First-principles data

Calculations on cubic Laves phase LuAl2 with PET-OMATPES (a learned potential that was trained on r2SCAN), at its own relaxed structure and not DFT's yield a ΔH_f of -0.53 eV/atom.
Calculations on half-Heusler ZrCoSb with optB88-vdW yield a ΔH_f of -0.76 eV/atom.
Calculations on hexagonal Ni2P with RPBE yield a cell volume per atom of 11.5 Å^3/atom. Experiment gives it a volume of 11.17 Å³/atom (diffraction).
With r2SCANh, we obtain for Pd2MnSn (Fm-3m) an a-axis lattice constant of 6.397 Å. In experiments on it, a = 6.383 Å (diffraction).
With PBE+D3, we obtain for BaNiF4 (Cmc21) a spin moment of nickel of 1.58 μ_B. Experiment gives it an ordered moment of 1.96 μB (orthorhombic, for Ni, 4.2 K).
With HSEsol, we obtain for KEuSiS4 (P2_1, #4) a cell volume per atom of 24.8 Å^3/atom. As measured, it has a volume of 24.64 Å³/atom (170 K, diffraction).
With SCAN, we obtain for Ti2CS (P63/mmc) an elastic stiffness constant C33 of 384 GPa, an elastic stiffness constant C44 of 167 GPa and an elastic stiffness constant C66 of 127 GPa.
With r2SCAN+rVV10, we obtain for Nd10OSe14 (I4_1/acd, #142) an a-axis lattice constant of 15.652 Å and a unit cell dimension c of 20.690 Å. In the lab, it shows a = 15.598, c = 20.629 Å (293 K, diffraction).
Calculations on RbSn2Br5 (I4/mcm, #140) (at the r2SCAN+rVV10 geometry) with G0W0@PBE yield a calculated minimum vertical gap between the valence and conduction bands of 4.00 eV. When it is measured, the optical gap is 3.2 eV (powder, optical spectroscopy).
Calculations on rock-salt SrO with revTPSS yield a ΔH_f of -2.77 eV/atom. In the lab, SrO (Fm-3m) shows a formation enthalpy of -591.1 kJ/mol.
With AM05, we obtain for CsCl-type TmCd (Pm-3m) an a-axis lattice constant of 3.639 Å. Experiment gives it a = 3.66 Å.
With DFT-HSE06, we obtain for L12 Cu3Au (Pm-3m) a cell volume per atom of 13.4 Å^3/atom. Experimentally, Cu3Au (Pm-3m) has a volume of 13.08 Å³/atom (diffraction).
With vdW-DF2, we obtain for LiNO3 (R-3c) a cell volume per atom of 10.0 Å^3/atom.
With RPBE, we obtain for antifluorite Rb2S (Fm-3m) a ΔH_f of -0.96 eV/atom. When it is measured, the formation enthalpy is -83.2 kcal/mol (298 K).
With r2SCAN+rVV10, we obtain for BaSnS2 (P2_1/c, #14) an a-axis lattice constant of 6.102 Å, a lattice parameter b of 12.155 Å, a unit cell dimension c of 6.262 Å and a beta of 97.26 degrees. As measured, it has a = 6.092, b = 12.162, c = 6.246 Å (monoclinic, P21/c setting, powder XRD, on the paper's own axes).
Calculations on filled skutterudite LaRu4P12 with HSE06+D3 yield a B_0 of 202 GPa. In the lab, LaRu4P12 (Im-3) shows a bulk modulus of 172 GPa (powder, high-pressure synchrotron XRD).